First-principles data

AlH3(NMe3) adsorbed on bare Ru(0001), molecular adsorption, coverage 0.99 nm⁻² by vdW-DF2 (remark: the same calculation in r2SCAN+rVV10 missed its lab check) -> adsorption energy, defined as E(adsorbate/surface) − E(surface) − E(free adsorbate) -2.80 eV
amorphous InGaZnO4 cooled from the melt at 270 K/ps, In atom (bonded to 6 O; to 4 O without the defect; 3.00 Å from the defect) at interstitial H (charge +1; as a hydroxyl; nearest metals Zn at 2.4 Å, Zn at 2.6 Å, In at 2.7 Å, Ga at 3.0 Å and In at 3.0 Å) by HSE06 on r²SCAN geometries (remark: such values missed their lab check, which had only other elements; a learned potential made the glass; includes a lasting rearrangement of the glass) -> ¹¹⁵In nuclear quadrupole coupling constant (C_Q) -250 MHz
initially bare Si0.5Ge0.5(100), with buckled dimers (p(2×2)), after adsorbing 4.9 HCl per nm², 1.23 nm² slab cell by r²SCAN+rVV10 (remark: a rebuilt layer, which a real surface needn't reach; one random arrangement of the alloy) -> initial-state mean Bader charge of the surface silicon atoms that go on to bond 1 added H 0.07 e, mean net atomic charge (Bader) after modification, surface Si with 1 added H neighbors 0.82 e, mean bond length before surface modification of the Si–Ge and Si–Si backbonds that stay unbroken (surface Si that binds 1 of the added H atoms) 2.375 Å, average length of intact back bonds to Ge and Si after modification, for surface Si bonded to 1 added H 2.375 Å
SiCl4 adsorbed on bare hexagonal La2O3(0001), coverage 0.83 per nm², intact by RPBE-D3//r²SCAN+rVV10 (remark: not checked against measurements; at best metastable, as a reacted form is lower in r2SCAN+rVV10) -> adsorption energy, defined as E(adsorbate/surface) − E(surface) − E(free adsorbate) -1.15 eV
rutile tin dioxide, phosphorus atom occupying an oxygen lattice site by r²SCAN with HSE06 band edges (remark: a charge may not be stable; an unsure finite-size correction; the host's gap may be too narrow; this method missed its lab check) -> (+5/+3) charge transition level above the VBM 2.04 eV, (+5/+3) charge transition level below the CBM 0.81 eV, (+3/+1) charge transition level above the VBM 2.47 eV, (+3/+1) charge transition level below the CBM 0.38 eV
Mo(110) (clean surface), reaction MoCl5 → MoCl4* + Cl* at a full inhibitor layer of CF3COOH (bound by CF3COOH → C2OF3* + O* + ½ H2; 3.9 per nm²), 1.54 nm² surface unit cell, gas-phase pressure of 10 Pa by transition-state theory on r²SCAN+rVV10 (remark: not checked against measurements; a product has no bond to the surface, and might desorb; from a constrained structure, not a true saddle; the inhibitors move aside, over an unknown barrier; the product can fall back, so it assumes a further step that takes 1 s; with estimated vibrations) -> log10(net TOF / s⁻¹) at 250 °C, without competing reactions 1.9, log10(net TOF / s⁻¹) at 400 °C, without competing reactions -1.7, log10(net TOF / s⁻¹) at 550 °C, without competing reactions -4.0
Ca3Ir4Ge4 (I-43m) by r2SCAN meta-GGA -> cell parameter a 7.583 Å; vs experiment: a = 7.57 Å (293 K, powder X-ray diffraction)
Ge-substituted Pca2₁ Hf0.5Zr0.5O2, 6.25% of cation sites, (001) layer strained biaxially by -3%, random alloy modelled by a single Hf15Zr15Ge2O64 SQS, no domain walls, long axis as 1 and polarization direction as 3, fluorite taken as the nonpolar reference by r2SCAN meta-GGA (remark: not checked against measurements) -> C11 450 GPa, C22 384 GPa, C33 391 GPa, C23 157 GPa, C13 134 GPa, C12 203 GPa
cubic tungsten (#229), interstitial sulfur atom at the 71° 1/2⟨111⟩ dislocation (mixed character), b = 1/2⟨111⟩, line direction ⟨111⟩, slip plane (110), defect spacing of 8.2 Å along the line by DFT (PBEsol) -> S nearest-neighbour distance in bulk 2.12 Å, Löwdin partial charge of S in bulk material 0.38 e
gas-phase electron-impact dissociative ionization e + SiHF2 → SiHF⁺ + F + 2e by PBE0-D3(BJ)//ωB97X-D3(BJ) (remark: not checked against measurements) -> 0 K thermochemical limit for the reaction 14.55 eV
clean (110) surface of NiAl, surface Ni atom (bonded to H, 6 Al and 3 Ni, and to As of the adsorbate; level with the adsorbate-free surface's top heavy atom; one of 2 alike) beside reacted AsH3 (split into AsH (on Al and Ni) and 2 × H (on Ni)), θ = 1.08 nm⁻² by r²SCAN ΔSCF on r²SCAN+rVV10 geometries (remark: its lab check passed, but had no case like this; other products may be lower) -> binding energy E_b of the nickel 2p3/2 level with respect to the Fermi energy after calibration to one experimental line 852.88 eV, Ni 2p3/2 binding energy shift relative to the substrate peak 0.01 eV, initial-state contribution to the Ni 2p3/2 core-level shift relative to the substrate peak -0.05 eV, final-state component of the Ni 2p3/2 CLS (referenced to the substrate line) 0.06 eV
aluminum nitride, carbon atom occupying an aluminum lattice site by DD-RSH-CAM (remark: a charge may not be stable; this method missed its lab check on levels) -> zero-phonon line (ZPL) for hole capture at q = 0 4.48 eV, relaxation energy E_rel (hole capture, initial charge 0) 1.34 eV, mean phonon energy E_ph for capture of a hole by the 0 charge state 82 meV, Huang–Rhys factor (lower bound) for hole capture in the 0 charge state 16.3, classical barrier height E_b for nonradiative h⁺ capture at q = 0 1.83 eV, PL peak position for radiative hole capture by the 0 charge state 3.14 eV
Al(acac)(CH3)2 adsorbed on Al/Rh-terminated RhAl(110), acac: acetylacetonate by detailed balance with unit sticking on r²SCAN+rVV10//rev-vdW-DF2 (remark: the same calculation in rev-vdW-DF2 missed its lab check on binding energies) -> base-10 logarithm of the desorption rate constant in s⁻¹ at 200 °C 1.6, base-10 logarithm of the desorption rate constant in s⁻¹ at 300 °C 5.1, base-10 logarithm of the desorption rate constant in s⁻¹ at 400 °C 7.4
reaction MoBr4(g) + SiH4(g) → Mo(SiH3)Br3(g) + HBr(g) by ωB97X-D3(BJ) -> transition-state entropy relative to the separated reactants at 298 K and 1 bar for the triplet pathway -128.5 J/(mol K), vibrational zero-point energy of the triplet transition state relative to that of the isolated reactants -3.1 kJ mol⁻¹
HfO2:Al (Pca2₁, 12.5% cation-site substitution, 3.12% of O sites vacant for charge balance), (111) layer strained biaxially by 0%, random alloy modelled by a single Hf28Al4O62 SQS, no domain walls, long axis as 1 and polarization direction as 3, fluorite taken as the nonpolar reference by DFT (PBEsol) (remark: not checked against measurements; a more distorted form of the stress-free polar phase is lower) -> piezoelectric tensor component e33 -2.37 C m⁻², piezoelectric tensor component e31 -2.26 C m⁻², piezoelectric tensor component e32 -1.75 C m⁻², piezoelectric tensor component e15 -0.24 C m⁻², piezoelectric tensor component e24 0.48 C m⁻²
amorphous Al2O3 with 7.2 OH per nm², reaction Mo(CO)6 → Mo(CO)5* + CO at a full inhibitor layer of 1,2,4-triazole (bound by triazole + OH* → C2H2N3* + H2O; 2.7 per nm²), less one molecule per cell,, 1.11 nm² cell by rev-vdW-DF2//r²SCAN+rVV10 (remark: not checked against measurements; one patch of a glass that a learned potential made; the slab has a lower form) -> ΔE‡ relative to the separated reactants 0.77 eV, reaction barrier from the adsorbed state 1.24 eV, reaction energy with the products still adsorbed, referenced to the separated reactants 0.27 eV, overall reaction energy, separated reactants to separated products 0.52 eV
hexagonal HfNiAl (#189), DFT-r2SCAN optimised crystal structure by r2SCAN meta-GGA -> ballistic conductance per unit area across the (0001) plane 0.595 ×10¹⁵ S/m², ballistic conductance per unit area across the (10-10) plane 0.118 ×10¹⁵ S/m², ballistic conductance per unit area across the (11-20) plane 0.117 ×10¹⁵ S/m², ballistic conductance per unit area across the (10-11) plane 0.523 ×10¹⁵ S/m²
methylated amorphous SiO2 (a model of SiOCH), with 2.8 Si-CH3 and 1.4 OH per nm², reaction O-H* + Ru(cymene)(chd) → O-Ru(chd)(cymene·H)* (Ru(cymene)(chd) = (1,3-cyclohexadiene)(p-cymene)ruthenium), 1.45 nm² cell by rev-vdW-DF2//r²SCAN+rVV10 (remark: r2SCAN+rVV10 missed its lab check on barriers; a lower path may exist; one patch of a glass that a learned potential made; the slab may have a lower form) -> reaction barrier from the adsorbed state 1.56 eV, ΔE‡ relative to the separated reactants 0.77 eV
m-ZrO2 (011) slab in vacuum (P21/c, 12 cation layers), clean slab by one-shot HSE06 on r²SCAN+rVV10 orbitals and geometries (remark: not checked against measurements) -> surface energy σ (mean of both faces) 1.49 J/m², relative energy with the bulk monoclinic (P21/c) phase set to zero 293.2 meV per cation
bilayer of α-In2Se3-type Ga2Se3 (fourfold side down) on α-In2Se3-type Ga2Se3 (fourfold side up) sliding from AcBbA BaAcB to AcBbA CbBaC stacking, stacking order: bottom → top, anions: uppercase by optB86b-vdW (remark: not checked against measurements) -> cell parameter a (kept at the isolated-layer value) 3.800 Å
Si(111) with a full top-site H termination (one H per top Si atom) after adsorbing 1.7 H per nm², reaction 1/2 H2(g) → H(surface), 1.15 nm² slab cell by rev-vdW-DF2//r²SCAN+rVV10 (remark: r2SCAN+rVV10 missed its lab check on metals; a rebuilt layer, which a real surface needn't reach) -> coverage-averaged reaction energy, 0 → this coverage 0.29 eV
aqueous Ge–Ge hydrolysis of the germanium model cluster Ge(GeH3)2(OH)–GeH3, adduct-free direct route in pure H₂O, 3 explicit waters in addition to the reactants by ωB97M-V/SMD//B3LYP-D4 (remark: this method missed its lab check; in ωB97M-V/SMD it lies below a neighboring minimum, so is no barrier from that side) -> ΔG of TS2 vs. separated reactants (H transfer, 25 °C) 122.7 kJ mol⁻¹
cubic cadmium selenide (#216), (110) antiphase domain boundary with a lateral shift, laterally translated relative to the ideal structure, repeat distance of 30 Å by HSE06 on r²SCAN geometries (remark: not checked against measurements; a shift away from the gap comes only from the repetition) -> calculated decrease in band gap 0.048 eV, VBM shift relative to the perfect crystal 0.109 eV, conduction band offset relative to the perfect crystal (positive upward) 0.060 eV
tetragonal CaCu2Si2 (#139), DFT-r2SCAN optimised crystal structure by r2SCAN meta-GGA -> ρλ along the a axis at constant λ 14.0 ×10⁻¹⁶ Ω m², ρλ along the c axis at constant λ 9.90 ×10⁻¹⁶ Ω m², resistivity-mean free path product ρλ in the constant-λ approximation (from the orientationally averaged conductivity) 12.3 ×10⁻¹⁶ Ω m²